First-principles data

r2SCAN+rVV10 run on Rb4RaAs2 (I212121) finished: volume = 40.0 Å³/atom
DFT-r2SCAN run on BaSrTa2O6 (Fm-3m) finished: volume = 13.4 Å³/atom
DFT-r2SCAN run on ThGe2 (thorium digermanide) (I41/amd) finished: volume = 22.9 Å³/atom
r2SCANh run on ZrIrZnAl (F-43m) finished: volume = 15.8 Å³/atom
DFT-r2SCAN run on Lu2ZnMnO6 (P21/c) finished: volume = 10.6 Å³/atom
DFT-PBE run on Y2Se3 (diyttrium triselenide) (R-3m) finished: volume = 31.3 Å³/atom
DFT-r2SCAN run on CoSiTe (P21/c) finished: volume = 17.0 Å³/atom
DFT-r2SCAN run on LiBiF6 (lithium hexafluorobismuthate) (P42/m) finished: volume = 16.3 Å³/atom; vs measured: LiBiF6 (R-3): volume = 13.55 Å³/atom (diffraction)
DFT-r2SCAN run on BaMgAs (I4/mmm) finished: volume = 28.3 Å³/atom
DFT-r2SCAN run on NaMoS2 (C2/c) finished: volume = 18.6 Å³/atom
HSEsol run on CsNbBr6 (caesium hexabromoniobate(V)) (R-3m) finished: volume = 37.5 Å³/atom
DFT-r2SCAN run on B19 TiPd (Pmma) finished: volume = 15.5 Å³/atom; vs measured: TiPd (Pm-3m): volume = 16.08 Å³/atom (diffraction)